DFT results

revPBE+D3 run on AlInO3 [Cm], (001)-plane biaxial strain: -2% finished: volume = 11 Å³/atom
PBE run on HfZrCoP [P21/m] finished: volume = 16 Å³/atom
MACE-MPA-0 (machine-learned potential) run on Ti2YLaO6 [P4/mmm] finished: volume = 12 Å³/atom
PBEsol run on AgIn3As2Se2 [P-4m2] finished: volume = 28 Å³/atom
optB86b-vdW run on TiSi [Cmmm], (010)-plane biaxial strain: -1% finished: volume = 14 Å³/atom
PBEsol run on SnS2 [I4/m], +1.5% axial strain in the [001] direction finished: volume = 27 Å³/atom
MEAM (force field) run on CuCo [R-3m], +1.5% axial strain in the [11-20] direction finished: volume = 12 Å³/atom
PET-OMAD-S (machine-learned potential) run on WHfO5 [Pm], +2.4% axial strain in the [001] direction finished: volume = 14 Å³/atom
PBE+D3(BJ) run on MoTaS3Se [P3m1], (0001)-plane biaxial strain: +1% finished: volume = 19 Å³/atom
PBEsol run on SnGe6C [P3m1], +3% axial strain in the [0001] direction finished: volume = 22 Å³/atom
PET-OMat-S (machine-learned potential) run on ordered In0.75Ga0.25As0.25Sb0.75 [Cm], +1.5% axial strain in the [100] direction finished: volume = 33 Å³/atom
PBEsol+D3(BJ) run on cubic perovskite AlBiO3, P = 2 GPa finished: volume = 10 Å³/atom
vdW-DF2 run on Nb2PdS3Se3 [Cm], +0.8% axial strain in the [010] direction finished: volume = 24 Å³/atom
PET-OMAD-S (machine-learned potential) run on MoZrN2 [P-6m2] finished: volume = 13 Å³/atom
LAK run on WMo [Cmmm], -0.75% biaxial strain in the (010) plane finished: volume = 16 Å³/atom
PBE run on Cu5AgNiPt [Pmm2], -0.75% axial strain in the [001] direction finished: volume = 13 Å³/atom
MACE-MPA-0 (machine-learned potential) run on NiAs-type MoN, +1% axial strain in the [0001] direction finished: volume = 10 Å³/atom [experiment: unstrained MoN (P63mc): volume 10.01 Å³/atom (diffraction)]
MACE-MPA-0 (machine-learned potential) run on PbMgS2 [Pmmn], +1% axial strain in the [100] direction finished: volume = 23 Å³/atom
SevenNet-0 (machine-learned potential) run on CrNbMoN3 [Imm2] finished: volume = 10 Å³/atom
PBEsol run on ordered W0.5Mo0.5B2 [P6_3mc] finished: volume = 9 Å³/atom
MACE-MPA-0 (machine-learned potential) run on CaAl2Si2-type BaMg2As2 [P-3m1] finished: volume = 27 Å³/atom
PBE+D3(BJ) run on AuScF4 [Cmmm] finished: volume = 17 Å³/atom
PBE+D3(BJ) run on ordered SnS1.5Te0.5 [P3m1], (0001)-plane biaxial strain: +1.2% finished: volume = 25 Å³/atom
PBE run on monoclinic InGaO3 [C2/m] finished: volume = 13 Å³/atom [experiment: InGaO3 (P63/mmc): volume 11.42 Å³/atom (diffraction)]
PET-OMat-S (machine-learned potential) run on Hf3CN2 [P-3m1], +2% axial strain in the [0001] direction finished: volume = 12 Å³/atom
PBE run on CuNaSe [P4/nmm], (110)-plane biaxial strain: +0.8% finished: volume = 20 Å³/atom [experiment: unstrained CuNaSe (P4/nmm): volume 19.11 Å³/atom (diffraction)]
PBE run on Nb [Im-3m], P = 2 GPa finished: volume = 18 Å³/atom [experiment: Nb (Im-3m) at ambient pressure: volume 17.98 Å³/atom (diffraction)]
PBEsol run on NiPtNb2Si2 [P2_1/m] finished: volume = 14 Å³/atom
SevenNet-l3i5 (machine-learned potential) run on ordered HgSe0.75Te0.25 [P3m1] finished: volume = 32 Å³/atom
PBE run on Pd3LaB [Pm-3m], P = 16 GPa finished: volume = 16 Å³/atom [experiment: Pd3LaB (Pm-3m) at ambient pressure: volume 15.13 Å³/atom (diffraction)]
r²SCAN run on Zn5FeO6 [Cm] finished: volume = 12 Å³/atom
PBE run on Y2CsCAs [P4mm], (001)-plane biaxial strain: -1% finished: volume = 35 Å³/atom